Computed values

Within HSE06 hybrid DFT, monoclinic MgWS4 in P2/c, No. 13 is found to have a theoretical bandgap of 0.36 eV.

Within DFT (PBEsol), trigonal CdZn2SeTe2 in P3m1, No. 156 (ε_[11-20] = +1.5%, uniaxial) is found to have an atomic volume of 28.0 Å^3/atom.

Within r2SCAN meta-GGA, rhombohedral Sc4PdAg2Ga in R-3m, No. 166 is found to have a density of states N(E) averaged over approximately E_F ± 0.2 eV of 0.723 states/eV per atom, a Voigt–Reuss–Hill shear modulus of 36.27 GPa, a VRH Young's modulus of 96.61 GPa, an elastic stiffness coefficient c11 of 150.1 GPa, an elastic stiffness coefficient c12 of 75.05 GPa and an elastic stiffness coefficient c13 of 62.07 GPa.

Within AK13, SrFeSb2O6 in R3 is found to have a magnetic moment of 0.40 Bohr magnetons per atom.

tetragonal ZrVCu2Ga4 in P4mm, No. 99 (ε_[100] = +1.5%, uniaxial) was studied in HSE12s, where its theoretical bandgap equals 0.00 eV.

rhombohedral MgZn3SeTe3 in R3m, No. 160 was studied in PET-MAD-S 1.6+D3(BJ) (machine-learned potential), where its atomic volume equals 27.5 Å^3/atom.

Within HSE06 hybrid DFT, monoclinic HfVO4 in C2/m, No. 12 is found to have an atomic volume of 12.9 Å^3/atom.

triclinic C4H4O2 in P-1, No. 2 (at 4 GPa) was studied in HSE06+D3, where its lowest optical phonon frequency at Γ (imaginary shown as negative) equals 93.71 cm⁻¹.

BaAu3Ga in I4mm was studied in WC, where its atomic volume equals 22.7 Å^3/atom.

tetragonal Cu2SnAs2 in I-42d, No. 122 (in the unit cell of Cu2GeAs2) was studied in r2SCAN meta-GGA, where its R(589 nm) equals 50.63 %, its RI at 589 nm equals 5.210, its k (589 nm) equals 1.909, its RI at 193 nm equals 1.544 and its k (193 nm) equals 2.306.

Within r2SCAN meta-GGA, tetragonal SiGe7 in P-4m2, No. 115 (at 3 GPa) is found to have an atomic volume of 21.6 Å^3/atom.

tetragonal CaMoS4 in I41/a, No. 88 was studied in rMS-RPBEl (remark: doubtful: it includes the strain energy of another functional's geometry), where its formation energy from the elements equals -0.76 eV atom⁻¹.

CaPt2GaPb in P4/nmm was studied in DFT (PBEsol), where its bulk modulus B equals 96 GPa.

tetragonal Nb8Ru in I4/mmm, No. 139 (ε_[100] = +0.5%, uniaxial) was studied in r2SCAN meta-GGA, where its density of states N(E) averaged over approximately E_F ± 0.2 eV equals 0.970 states/eV per atom, its strain-induced change in total energy equals 0.194 meV/atom and its σ_uniaxial (tensile > 0) equals 0.893 GPa.

Within PET-OMat-S (machine-learned potential), Ba2Zn7Cd in P-4m2 (remark: doubtful: it relaxed to a cell whose proportions differ from the given one's by over 8%) is found to have a Voigt–Reuss–Hill shear modulus of 13.47 GPa, a VRH Young's modulus of 36.13 GPa, an elastic stiffness coefficient c11 of 53.80 GPa, an elastic stiffness coefficient c12 of 29.64 GPa, an elastic stiffness coefficient c13 of 31.15 GPa and an elastic stiffness coefficient c33 of 50.11 GPa.

rhombohedral Ti5Pt4NiGe5 in R3m, No. 160 (at 6 GPa) was studied in r2SCAN meta-GGA, where its hole effective mass (harmonic mean over directions) equals 0.756 m_0.

Within DFT (PBEsol), hexagonal Cr4AuGeC2 in P-6m2, No. 187 is found to have a formation energy from the elements of -0.10 eV atom⁻¹.

tetragonal TiNb4 in I4/m, No. 87 (at 3 GPa) was studied in DFT (PBEsol), where its atomic volume equals 17.0 Å^3/atom.

Within rVV10, triclinic C7H5NS5 in P-1, No. 2 is found to have a theoretical bandgap of 0.96 eV.

In the lab, Li2HfF6 (P-31m) shows a volume of 11.06 Å³/atom (293 K, diffraction). trigonal lithium hexafluorohafnate in P-31m, No. 162 was studied in HISS+SOC, where its atomic volume equals 11.0 Å^3/atom.

As measured, unstrained CaTiO3 (I4/mcm) has a volume of 11.76 Å³/atom (298 K, diffraction). tetragonal calcium titanate perovskite (ε_[110] = -1.5%, uniaxial) was studied in rigid-ion Morse (force field), where its atomic volume equals 11.2 Å^3/atom.

AsOF in Cc (at 4 GPa) was studied in rVV10 (remark: doubtful), where its CBM effective mass equals 0.70 m_0.

Within r2SCAN+rVV10, orthorhombic Cs2Rb2NiPdSe4 in Pmm2, No. 25 (remark: doubtful) is found to have a hole effective mass (harmonic mean over directions) of 2.237 m_0.

Within r2SCAN meta-GGA, monoclinic Na4GaCl5 in C2/m, No. 12 (biaxial ε_∥ = -2%, (001) plane) is found to have a CBM effective mass of 1.41 m_0.

MgSn5O6 in P4mm (at 3 GPa) was studied in vdW-DF, where its theoretical bandgap equals 0.22 eV.

Within DFT (PBEsol), tetragonal CoCuAl in I4mm, No. 107 is found to have a density of states N(E) averaged over approximately E_F ± 0.2 eV of 0.513 states/eV per atom and an avg. Fermi velocity v_F of 3.676 10⁵ m/s.

Within N12, IrCuC4 in Cmmm is found to have an atomic volume of 10.7 Å^3/atom.

tetragonal FeGaO4 in I41md, No. 109 was studied in r2SCAN meta-GGA, where its formation energy from the elements equals -1.48 eV atom⁻¹.

Sc4WMn5 in P4/mmm was studied in DFT (PBEsol), where its magnetic moment equals 0.51 Bohr magnetons per atom.

Ni5GeSi in P4/mmm was studied in r2SCAN+rVV10, where its density of states N(E) averaged over approximately E_F ± 0.2 eV equals 0.251 states/eV per atom.

Within MS-PBEl, MoZrN2 in P-6m2 is found to have a density of states N(E) averaged over approximately E_F ± 0.2 eV of 0.441 states/eV per atom.

cubic krypton in Fm-3m, No. 225 (at 4 GPa) was studied in PET-OMat-S+D3(BJ) (machine-learned potential), where its atomic volume equals 34.9 Å^3/atom.